First-principles data

## MgNa<sub>2</sub>F<sub>4</sub> in I4/mmm
PET-MAD-S 1.6 (machine-learned potential) results
V/N: 12 Å3/atom

## Na2MgSn in P63/mmc
optB86b-vdW results
V/N: 27 Å3/atom
measured: volume 27.85 Å³/atom (293 K, diffraction)

## InScYN<sub>3</sub> in I4mm, (110)-plane biaxial strain: +3%
PBE results
V/N: 14 Å3/atom

## SnGe<sub>6</sub>SeTe<sub>6</sub> in Cm
PBE results
V/N: 28 Å3/atom

## AuTh in Cmcm, (001)-plane biaxial strain: -3%
SevenNet-l3i5 (machine-learned potential) results
V/N: 26 Å3/atom

## AlB2-type scandium diboride in P6/mmm, +2% uniaxial deformation along [11-20]
r2SCAN results
V/N: 10 Å3/atom
measured: unstrained ScB2 (P6/mmm): volume 10.08 Å³/atom (diffraction)

## RuTiCN in P63mc, at 4 GPa
PBEsol results
V/N: 10 Å3/atom

## SnGe3Te4 in Pm
LDA results
V/N: 27 Å3/atom

## CdPbO2 in P4mm
rev-vdW-DF2 results
V/N: 18 Å3/atom

## spinel ZnFe2O4 in Fd-3m
PBE+U results
V/N: 11 Å3/atom
measured: volume 10.74 Å³/atom (diffraction)

## cubic SrZrO3 in Pm-3m
revPBE results
V/N: 15 Å3/atom
measured: SrZrO3 (Pnma): volume 13.79 Å³/atom (diffraction)

## ordered AlAs<sub>0.75</sub>Sb<sub>0.25</sub> in Pmm2, (100)-plane biaxial strain: -2.4%
PBE results
V/N: 24 Å3/atom

## AgY<sub>2</sub>KO<sub>4</sub> in C2/m, (010)-plane biaxial strain: -0.8%
PET-MAD-S 1.6 (machine-learned potential) results
V/N: 15 Å3/atom

## GaN (gallium nitride)
PW91 results
V/N: 12 Å3/atom
measured: volume 11.52 Å³/atom (diffraction)

## PtTiSe<sub>4</sub> in P-3m1
GFN1-xTB (tight binding) results
V/N: 19 Å3/atom

## Pb3ZrTi2O9 in Pmm2, +1% biaxial strain in the (100) plane
r2SCAN results
V/N: 14 Å3/atom